Calculated properties

| Formula | Symmetry | System | Theory | Volume per atom [Å^3/atom] | experiment |
|---|---|---|---|---|---|
| 1T-hafnium diselenide | - | under biaxial strain of -2.4% in the (0001) plane | rVV10 | 24.9 | - |
| TiSi<sub>2</sub>O<sub>6</sub> | C2 | - | rigid-ion Morse (force field) | 14.4 | - |
| 2H-SiC | P63mc | -0.5% uniaxial strain along [11-20] | PBEsol+D3 | 10.3 | unstrained SiC (P63mc): volume 10.34 Å³/atom (diffraction) |
| KHClI | Pm | under an applied pressure of 4 GPa | r2SCAN+SOC | 25.1 | - |
| BaAg<sub>2</sub>S<sub>2</sub> | P-3m1 | - | r2SCAN | 24.1 | volume 23.97 Å³/atom (diffraction) |
| Hg2SeTe | Pmmn | - | SOGGA11 | 25.2 | - |
| SrHfNb<sub>2</sub>O<sub>8</sub> | C2/m | - | PBEsol | 16.6 | - |
| InGaSe<sub>2</sub>I<sub>2</sub> | Cm | under biaxial strain of -0.75% in the (010) plane | LDA | 30.7 | - |
| AlB<sub>3</sub>Sb<sub>4</sub> | Cm | - | PET-OMat-S (machine-learned potential) | 21.1 | - |
| Sc<sub>2</sub>RuNi | P4/mmm | - | AM05 | 15.6 | - |
| SrPd<sub>2</sub>Sn<sub>2</sub> | I4/mmm | - | r2SCAN+SOC | 23.9 | - |
| TiZrTaS<sub>6</sub> | P3m1 | - | HSE06+D3(BJ) | 19.0 | - |
| NbIrZn | P-62m | - | MS2 | 15.0 | - |
| Zr4RhCu | Cmmm | - | r2SCAN | 19.3 | - |
| InPbI<sub>2</sub>Br | Cm | - | r2SCAN+rVV10+SOC | 39.0 | - |
| AgAuSrSnCl6 | R3 | - | PBEsol | 28.0 | - |
| AuInTe<sub>2</sub> | P1 | - | r2SCAN | 32.6 | - |
| CaFeOSe | P21 | - | r2SCAN | 18.8 | - |
| CaLa2Zn | P4/mmm | - | PBEsol | 31.4 | - |
| ZnCd<sub>5</sub>S<sub>4</sub>Te<sub>2</sub> | P1 | - | r2SCAN | 27.2 | - |
| NiAlSb | F-43m | - | SevenNet-l3i5 (machine-learned potential) | 17.4 | - |
| Tl<sub>2</sub>GeCl<sub>5</sub>Br | I4mm | - | PET-OMAD-S (machine-learned potential) | 26.0 | - |
| PtAuCuZn | Pmmm | - | PBEsol | 14.1 | - |
| CaAg<sub>2</sub> | Imma | under biaxial strain of +3% in the (010) plane | MACE-MPA-0 (machine-learned potential) | 24.9 | unstrained CaAg2 (Imma): volume 23.05 Å³/atom (diffraction) |
| Ruddlesden–Popper Sr3Ti2O7 | I4/mmm | +1.6% biaxial strain in the (001) plane | MACE-MPA-0 (machine-learned potential) | 13.5 | unstrained Sr3Ti2O7 (I4/mmm): volume 12.92 Å³/atom (diffraction) |
| Cd<sub>2</sub>HgSeTe<sub>2</sub> | Imm2 | - | PBEsol | 32.3 | - |
| Rh<sub>4</sub>IrAl<sub>5</sub> | P4/mmm | - | r2SCAN | 13.2 | - |
| Y<sub>2</sub>In | P6<sub>3</sub>/mmc | -1.2% uniaxial strain parallel to [1-100] | PET-OMat-S (machine-learned potential) | 28.3 | unstrained Y2In (P63/mmc): volume 28.26 Å³/atom (diffraction) |
| Cu<sub>2</sub>In<sub>2</sub>Te<sub>3</sub>S | C2 | - | LDA | 26.1 | - |
| Ag<sub>2</sub>GaSn | P4/mmm | - | LDA | 18.2 | - |
| Rh<sub>2</sub>In<sub>3</sub> | P-3m1 | under an applied pressure of 8 GPa | r2SCAN+rVV10 | 18.0 | - |
| indium monosulfide (InS) | R3m | - | CHGNet 0.3.0+D3(BJ) (machine-learned potential) | 26.2 | InS (Pnnm): volume 23.29 Å³/atom (diffraction) |